Computed values

Formula; Symmetry; Case; Theory; Remark; Result; observed
CsLuCl2Br2; R3m; at 1 GPa; r2SCAN; doubtful; me* 1.66 m₀; -
HfZr2Rh3; Immm; -1.5% biaxial strain in the (001) plane, other dimensions held; PBEsol; -; "DOS near EF (about ±0.2 eV) 0.424 states/eV per atom; strain-induced change in total energy 11.39 meV per atom; half-trace of the in-plane stress tensor (compression negative) -6.955 GPa"; -
AsCl5; P21/c; on the lattice of SbCl5; GW (G0W0@PBE); -; calculated electronic band gap 3.54 eV; -
SrCuSeF; P4/nmm; -1.5% biaxial strain in the (001) plane; MS2; -; "absorption edge at α = 10 μm⁻¹ 2.930 eV; power reflection coefficient at 589 nm 21.62 %; refractive index n (λ = 589 nm) 2.731; extinction coefficient at 589 nm 0.131; refractive index n (λ = 193 nm) 2.847; extinction coefficient at 193 nm 1.587"; -
hexagonal Mg2Ni; P6222; +2.25% shear strain between [11-20] and [1-100]; PBEsol; -; calculated electronic band gap 0.00 eV; -
Fr3K2AgSbP; R3m; -; PET-MAD-S 1.6 (machine-learned potential); -; formation enthalpy -0.39 eV/atom; -
ZrPdGa; P63/mmc; -; HISS+SOC; -; atomic volume 17.0 Å³/atom; -
C18H12N6NiS4; P-1; at 4 GPa; r2SCAN+D3(BJ); -; atomic volume 10.5 Å³/atom; C18H12N6NiS4 (P-1) at ambient pressure: volume = 12.44 Å³/atom (100 K, diffraction)
Te2O3F2; P-1; +3.6% uniaxial strain along [100], other dimensions held; r2SCAN+D3(BJ); -; "average nearest-neighbour interatomic distance 1.916 Å; shortest Te–neighbor distance in the first coordination shell 1.885 Å; longest Te–neighbour distance in the first coordination sphere 2.525 Å"; -
Ga4AlN2As3; R3m; -; SevenNet-l3i5 (machine-learned potential); -; "C44 28.57 GPa; Poisson's ratio from the Hill-averaged bulk and shear moduli 0.338; HV (empirical estimate) 4.140 GPa; polycrystalline longitudinal elastic wave velocity vl 4.684 km/s; polycrystalline transverse sound velocity 2.319 km/s; Debye temperature derived from elastic moduli 294.6 K"; -
Ca2RuBiO6; C2/m; -; PBEsol+DMFT; -; "largest local d moment surviving at long times in the paramagnet 2.439 μB; largest instantaneous d-shell moment m_inst 2.738 μB"; -
half-Heusler NbIrGe; -; -; PBEsol; -; formation enthalpy -0.61 eV/atom; -
Ti2RuRhCo2Al2; P-4m2; -; r2SCAN; -; "crystallographic density Dx 7.445 g/cm³; average nearest-neighbour interatomic distance 2.571 Å; unit-cell parameter a 4.207 Å; c-axis lattice parameter 5.943 Å; average distance from the Ru site to its 8 nearest neighbors 2.572 Å"; -
Fr2KI3; P-3m1; P3m1 order with 17% unlike pairs; PBEsol; -; ΔE relative to the P-3m1 ordered structure (33% unlike pairs) 0.037 meV per atom; -
MgHf4TiNi6; Imm2; +1% biaxial strain in the (001) plane, other dimensions held; PBEsol; -; "DOS near EF (about ±0.4 eV) 0.792 states/eV per atom; strain-induced change in total energy 2.741 meV per atom; half-trace of the in-plane stress tensor (compression negative) 3.153 GPa"; -
Cr3Fe5; Cmmm; -1% biaxial strain in the (001) plane; PBEsol; doubtful; atomic volume 10.4 Å³/atom; -